When a neutral P vacancy in a sheet of ZrP2O6F2 (33-atom cell) is calculated with r2SCAN meta-GGA, the total magnetization of the cell is 1 μB and the highest spin magnetic moment among all atomic sites is 0.392 μB. When an As_Ni center in Ni2Si2Zr [I4/mmm, #139] (1 out of 10) is calculated with r2SCAN+rVV10, the ΔE_sub is 2.88 eV. We ran DFT (PBEsol) on FeGaRhZr(110) surface [F-43m, #216] (8.6 Å thick) and found that its theoretical E_g is 0.00 eV. We ran r2SCAN meta-GGA on Co2GeNb2Si [P-4m2, #115] and found that its K_0 is 203 GPa. We ran DFT (PBEsol) on Zr substituting for Gd in GdNiSb [F-43m] (1 in 8) and found that its theoretical largest gap near E_F is 0.338 eV and its theoretical E_LUMO − E_HOMO is 0.000 eV. We ran r2SCAN meta-GGA on a neutral N interstitial in Hf2Pd [Fd-3m] (24-atom cell) and found that its maximum atomic displacement in the host lattice is 0.050 Å. We ran vdW-DF-C09 on GeScSe3 [Cmc21, #36] and found that its DOS within ~0.2 eV of E_F is 0.292 states/eV per atom. When a neutral Li_i center in S4SiSr2 [Ama2, #40] (simulation box of 28 atoms) is calculated with r2SCAN+D3(BJ)-ATM, the theoretical largest gap near E_F is 3.013 eV and the theoretical E_LUMO − E_HOMO is 0.200 eV. When undoped S4SiSr2 (monoclinic P21/m) is measured, the band gap is 4.35 eV (powder, diffuse reflectance). When a Mg_Zn center in Ca2SrZn2 [P4/mbm, #127] (1 out of 12) is calculated with DFT (PBEsol), the DOS within ~0.4 eV of E_F is 0.815 states/eV per atom. When a neutral Va_Al center in AlBiO6Ru2 [R3, #146] (simulation box of 40 atoms) is calculated with AM05 (remark: doubtful: the smearing may have much effect on the result), the DOS within ~0.4 eV of E_F is 0.672 states/eV per atom, the electron spin polarization in an energy window around E_F is -5.32 %, the total magnetization of the cell is 1.372 μB and the highest spin magnetic moment among all atomic sites is 0.536 μB. We ran DFT (PBEsol) on GaN2Sc(010) surface [C2/m, #12] (4.6 Å thick) (remark: doubtful: the cell's symmetry or starting geometry may have kept it from a lower structure) and found that its γ_surf is 2.67 J/m2. We ran HSE06 hybrid DFT on the (110) surface of Cs3BAs2 [C2/c] (20.2 Å film) and found that its E_vac − E_VBM is 2.79 eV. When Mg2Cu3Ga [P63/mmc] is calculated with MS0 (remark: doubtful: it includes the strain energy of another functional's geometry), the E_form is -0.29 eV per atom. We ran DFT-LDA on Cd4S4SeZn [R3m, #160] and found that its harmonic mean of the directional hole effective masses is 0.217 mₑ. When CHfInNb(11-20) surface [P-3m1, #164] (4.8 Å thick) is calculated with r2SCAN meta-GGA, the DOS within ~0.2 eV of E_F is 0.654 states/eV per atom. We ran DFT (PBEsol) on the (11-20) surface of Be2Hf [P6/mmm] (3.8 Å film) and found that its theoretical E_g is 0.00 eV.